DFT results

Calculations on a Sc2ZrO5(023) slab (Cmcm) with r²SCAN yield a specific surface energy of 1.2 J m-2. Calculations on Na2In3Ge (Cm) with r²SCAN yield a formation energy of -0.2 eV/atom. Calculations on Y4GeTe3 (Cmmm) with r²SCAN yield a cell volume per atom of 29 Å3/atom. When Sr2Co(BO3)2 (C2/m) is measured, the band gap is 3.5 eV (powder, UV-vis diffuse reflectance). With HSE06, we obtain for Sr2Co(BO3)2 (C2/m) a calculated band gap of 4.6 eV. With AMSET (on r2SCAN's bands), we obtain for TlScMo2O8 (P-3m1) an electron mobility in the photodiode of 2.9 cm²/(V s) and a photodiode hole mobility μ_h of 2.4 cm²/(V s). With HSE06, we obtain for NaY(SeO3)2 (Pna21) a calculated E_g^dir of 5.67 eV. Calculations on silver aluminium oxide (Pna21) (gap: HSE06, wavelength: 589, thickness: 500) with r2SCAN with independent particles and HSE06's gap, at 589 nm yield a sub-direct-gap refractive index n(589 nm) of 1.94 and a double refraction at 589 nm (if that is longer than the direct-gap wavelength) of 0.012. With r²SCAN, we obtain for Pr7Pt3 (P63mc) a cell volume per atom of 30 Å3/atom.